Calculations on VRu2B in P21/c with DFT-r2SCAN yield an atomic volume of 12 Å3/atom.
Calculations on S5Si2 in C2/c with r²SCAN+rVV10 yield an atomic volume of 26 Å3/atom.
With r²SCAN+U+rVV10, we obtain for CrO6Sn2 in P2_1/c an atomic volume of 11 Å3/atom.
With DFT-r2SCAN, we obtain for CuFe2Zr in R3m an atomic volume of 14 Å3/atom.
With DFT-r2SCAN, we obtain for CMn7 in R-3 an atomic volume of 13 Å3/atom.
Calculations on RuAu3P3 in Pm with r²SCAN+rVV10 yield an atomic volume of 16 Å3/atom.
With r²SCAN+rVV10, we obtain for AuPTi in Pm an atomic volume of 16 Å3/atom.
Calculations on LaSnSbO6 in P312 with r²SCAN+rVV10 yield an atomic volume of 14 Å3/atom.
Calculations on CrMgS2 in C2/c with DFT-r2SCAN yield an atomic volume of 17 Å3/atom.
With r²SCAN+rVV10, we obtain for MoTe in Cmcm an atomic volume of 28 Å3/atom.
With DFT-r2SCAN, we obtain for Cu4O3Sr in Pmmm an atomic volume of 13 Å3/atom.
With DFT-r2SCAN, we obtain for Be2Cd3O5 in Cmc2_1 an atomic volume of 11 Å3/atom.
Calculations on Ba2Cu2Nd2O11Ti2 in P4/mmm with DFT-r2SCAN yield an atomic volume of 13 Å3/atom. Experiment gives Ba2Cu2Nd2O11Ti2 (P4/mmm) a volume of 12.70 Å³/atom (diffraction).
Calculations on N6Ta3Ti in Cmcm with DFT-r2SCAN yield an atomic volume of 12 Å3/atom.
With r²SCAN+rVV10, we obtain for Bi2GaGe in P6_3/mmc an atomic volume of 27 Å3/atom.
With r²SCAN+rVV10, we obtain for PbSe2Sr2Te in I4/mmm an atomic volume of 32 Å3/atom.
Calculations on HfSn2O6 in P21/c with r²SCAN+rVV10 yield an atomic volume of 12 Å3/atom.
With DFT-r2SCAN, we obtain for Ca3GaLaSb4 in P2_1/c an atomic volume of 31 Å3/atom.
With r²SCAN+U, we obtain for AlCr4SiS8 in P21 an atomic volume of 19 Å3/atom.
With r²SCAN+rVV10, we obtain for Y3CuAs2O2 in P21/m an atomic volume of 18 Å3/atom.
With DFT-r2SCAN, we obtain for GeS5Sr2Zn in P4/nmm an atomic volume of 26 Å3/atom.
Calculations on CdTe with HSE06+D3 yield an atomic volume of 33 Å3/atom. When it is measured, the volume is 34.01 Å³/atom (diffraction).
With r²SCAN+rVV10, we obtain for O5TiW in P2_12_12_1 an atomic volume of 11 Å3/atom.
With r²SCAN+U, we obtain for NiO4Sr3 in Pmmm an atomic volume of 15 Å3/atom.
With DFT-r2SCAN, we obtain for Sr3Cu2O4 in C2/c an atomic volume of 15 Å3/atom.
With DFT-r2SCAN, we obtain for Ge3Nb in P222_1 an atomic volume of 18 Å3/atom.
Calculations on SSe2Zr in P2_1/m with r²SCAN+rVV10 yield an atomic volume of 23 Å3/atom.
Calculations on AlN5Zr3 in P2_1/m with DFT-r2SCAN yield an atomic volume of 13 Å3/atom.
With DFT-r2SCAN, we obtain for spinel In2O4Zn an atomic volume of 13 Å3/atom.
Calculations on O4SbV in I4_1md with r²SCANh yield an atomic volume of 11 Å3/atom.
With DFT-r2SCAN, we obtain for ZrTi5V2Mn4C2 in I-4m2 an atomic volume of 14 Å3/atom.
With r²SCAN+rVV10, we obtain for Au2IrSe6W in P2_1/m (nonmagnetic calculation) an atomic volume of 23 Å3/atom.